DFT-PBEsol predicts that ordered Mg0.25Zn0.75Se in P-4m2, tetragonal has a static dielectric constant of 9. DFT-PBEsol gives BiGeRb in P6_3mc, hexagonal (remark: doubtful) a static dielectric constant of 22. DFT-PBEsol predicts that TiSiO4 in Pmmm (-3% biaxial strain in the (001) plane, other dimensions held) (remark: doubtful) has a static dielectric constant of 51. Experiment gives Ti0.5Si0.5O2 (alloy) a static permittivity of 23 (sol-gel film calcined at 600 C, 0.5 kHz to 13 MHz, approximate). DFT-PBEsol predicts that CdMg4S6Zn in P2/m, monoclinic has a static dielectric constant of 25. DFT-r2SCAN predicts that vacancy-ordered double perovskite Rb2PtCl6 in Fm-3m (+0.5% biaxial strain in the (001) plane) has a static dielectric constant of 6. DFT-r2SCAN predicts that weberite-type La3NbO7 in Pnma, orthorhombic has a static dielectric constant of 32. DFT-PBEsol gives CdN2Ti in I-42d, tetragonal a static dielectric constant of 16. DFT-PBEsol gives rock-salt magnesium sulfide a static dielectric constant of 15. In the lab, it shows a static permittivity of 11 (rock salt). DFT-PBEsol predicts that AsNaO6Sc2 in R3, rhombohedral has a static dielectric constant of 14. DFT-PBEsol predicts that CsSrH3 in Pm-3m (+1% uniaxial strain along [001]) has a static dielectric constant of 19. DFT-PBEsol predicts that chalcopyrite magnesium silicon nitride (-1.2% biaxial strain in the (001) plane) has a static dielectric constant of 9. When unstrained MgSiN2 (Pna21) is measured, the static permittivity is 10 (powder). r2SCAN+D3(BJ)-ATM predicts that ordered Sc0.2In0.6Al0.2N in R3m, rhombohedral (remark: doubtful) has a static dielectric constant of 12. DFT-PBEsol predicts that H-type lanthanum disilicate (-1.6% uniaxial strain along [010]) has a static dielectric constant of 15. DFT-PBEsol predicts that CaCd2SSe2 in Imm2 has a static dielectric constant of 9. DFT-r2SCAN predicts that KRbTe5 in Cm, monoclinic (remark: doubtful) has a static dielectric constant of 22. DFT-PBEsol predicts that Ba2NbO6Tl in R-3, rhombohedral has a static dielectric constant of 43. DFT-PBEsol predicts that Ga2AlSb2P in Imm2 (remark: doubtful) has a static dielectric constant of 16. DFT-PBEsol gives BeMg4Te5 in I-4, tetragonal a static dielectric constant of 8. DFT-PBEsol predicts that ordered In0.5Sc0.5N in Pmc2_1, orthorhombic has a static dielectric constant of 13. DFT-PBEsol gives double perovskite BYNO (+0.5% uniaxial strain along [111]) a static dielectric constant of 83. In the lab, unstrained Ba2YNbO6 (Fm-3m) shows a static permittivity of 29 (ceramic, 300 K, at 4.9 GHz). DFT-PBEsol gives GaAl3As4 in P-43m (remark: doubtful) a static dielectric constant of 13. DFT-PBEsol gives AsCl6Cs in F-43m, cubic (remark: doubtful) a static dielectric constant of 4. DFT-PBEsol predicts that MgSe6Zn5 in P3m1, trigonal has a static dielectric constant of 10. DFT-PBEsol predicts that calcium sulfate (CaSO4) in I4_1/a, tetragonal has a static dielectric constant of 11. In experiments on CaSO4 (anhydrite, Cmcm), the static permittivity is 6.35 (at GHz frequency). DFT-PBEsol gives MgCdZn4Se6 in P3m1 (remark: doubtful) a static dielectric constant of 10. DFT-r2SCAN predicts that lanthanum copper oxysulfide (LaCuOS) in P4/nmm, tetragonal has a static dielectric constant of 21. DFT-r2SCAN gives Na2CrO4 in R-3 (-1% biaxial strain in the (0001) plane) a static dielectric constant of 6. DFT-PBEsol gives KHBr2 in R-3m a static dielectric constant of 7. DFT-PBEsol predicts that barium antimonate (BaSb2O6) in P-31m, trigonal has a static dielectric constant of 10. DFT-PBEsol gives Li2RaSe4Ti in I-42m, tetragonal a static dielectric constant of 11. DFT-PBEsol predicts that Mg2O12Pd2SeTe in C2, monoclinic has a static dielectric constant of 11. DFT-PBEsol predicts that LiRbSe in P4/nmm, tetragonal (+1.2% uniaxial strain along [100]) has a static dielectric constant of 9.